Calculated properties

With PBEsol, we obtain for orthorhombic Mn$_{3}$Fe$_{5}$ in No. 35 (at 6 GPa) a lattice parameter a of 2.743 Å, a unit-cell parameter b of 3.883 Å, a unit cell dimension c of 15.70 Å, a ρ$_{calc}$ of 8.815 g/cm³, a mean NN distance of 2.371 Å and a shortest Fe–X distance (X in the first shell) of 2.377 Å.
Calculations on monoclinic Al$_{6}$Se$_{7}$ in No. 11 with PBE yield a lattice parameter a of 8.881 Å, a unit-cell parameter b of 3.824 Å, a unit cell dimension c of 16.87 Å, a ρ$_{calc}$ of 4.208 g/cm³, a mean NN distance of 2.548 Å and a conventional unit cell angle β of 100.2 °.
Calculations on orthorhombic HfZr$_{2}$NbO$_{8}$ in No. 25 with PBEsol yield a lattice parameter a of 3.564 Å, a unit-cell parameter b of 3.564 Å, a unit cell dimension c of 10.21 Å, a ρ$_{calc}$ of 7.446 g/cm³, a mean NN distance of 2.062 Å and a shortest Hf–X distance (X in the first shell) of 2.061 Å.
Calculations on rhombohedral Mg$_{6}$ZnS$_{7}$ in No. 166 with PBEsol yield a lattice parameter a of 3.647 Å, a unit cell dimension c of 62.47 Å, a ρ$_{calc}$ of 3.016 g/cm³, a mean NN distance of 2.573 Å, a shortest Zn–X distance (X in the first shell) of 2.534 Å and a d$_{max}$ from Zn to its first coordination shell of 2.534 Å.
Calculations on orthorhombic Zr$_{2}$Ti$_{2}$NbN$_{5}$ in No. 71 (at 4 GPa) with PBEsol yield a lattice parameter a of 3.086 Å, a unit-cell parameter b of 4.388 Å, a unit cell dimension c of 15.45 Å, a ρ$_{calc}$ of 7.003 g/cm³, a mean NN distance of 2.159 Å and a shortest Ti–X distance (X in the first shell) of 2.139 Å.
Calculations on triclinic Mn$_{3}$OF$_{5}$ in No. 2 ((001) plane strained biaxially by +1.5%) with PBEsol (remark: not the ground state) yield a lattice parameter a of 5.806 Å, a unit-cell parameter b of 5.832 Å, a unit cell dimension c of 7.518 Å, a ρ$_{calc}$ of 4.140 g/cm³, a mean NN distance of 2.016 Å and a shortest O–X distance (X in the first shell) of 1.900 Å.
With r2SCAN, we obtain for HfSnO4 in Pmma (-3% biaxial strain in the (100) plane) a lattice parameter a of 4.083 Å, a unit-cell parameter b of 6.263 Å, a unit cell dimension c of 9.164 Å, a ρ$_{calc}$ of 5.119 g/cm³, a mean NN distance of 1.937 Å and a shortest Sn–X distance (X in the first shell) of 1.888 Å.
With PBE, we obtain for rhombohedral Zr$_{2}$MoRh$_{3}$ in No. 166 ((0001) plane strained biaxially by -3%) a lattice parameter a of 5.184 Å, a unit cell dimension c of 12.71 Å, a ρ$_{calc}$ of 9.884 g/cm³, a mean NN distance of 2.735 Å, a shortest Zr–X distance (X in the first shell) of 3.020 Å and a d$_{max}$ from Zr to its first coordination shell of 3.230 Å.
Calculations on orthorhombic SnSi$_{3}$C$_{2}$Ge$_{2}$ in No. 25 (+1.5% [010] uniaxial strain) with PBEsol yield a lattice parameter a of 3.183 Å, a unit-cell parameter b of 3.839 Å, a unit cell dimension c of 10.71 Å, a ρ$_{calc}$ of 4.722 g/cm³, a mean NN distance of 2.075 Å and a shortest Ge–X distance (X in the first shell) of 2.365 Å.
With PBEsol, we obtain for monoclinic CrFeB$_{8}$ in No. 10 a lattice parameter a of 4.577 Å, a unit-cell parameter b of 2.921 Å, a unit cell dimension c of 5.346 Å, a ρ$_{calc}$ of 4.515 g/cm³, a mean NN distance of 1.772 Å and a conventional unit cell angle β of 90.31 °.
With r2SCAN, we obtain for rhombohedral AgAsSe$_{2}$ in No. 166 (at 1 GPa) a lattice parameter a of 3.878 Å, a unit cell dimension c of 19.48 Å, a ρ$_{calc}$ of 6.691 g/cm³, a mean NN distance of 2.742 Å, a shortest As–X distance (X in the first shell) of 2.719 Å and a d$_{max}$ from As to its first coordination shell of 2.719 Å. In experiments on AgAsSe2 (R-3m) at ambient pressure, a = 3.915, c = 20.376 Å (diffraction).
With PBEsol, we obtain for a 2D slab of BiSb$_{3}$Se$_{3}$Te$_{3}$ (uniaxially strained in-plane by +1%, normal to a shortest lattice vector) a lattice parameter a of 4.135 Å, a unit-cell parameter b of 7.255 Å, a mean NN distance of 2.860 Å, a height difference Δz between the highest and lowest atoms of 7.319 Å, a shortest Se–X distance (X in the first shell) of 2.710 Å and a d$_{max}$ from Se to its first coordination shell of 2.888 Å.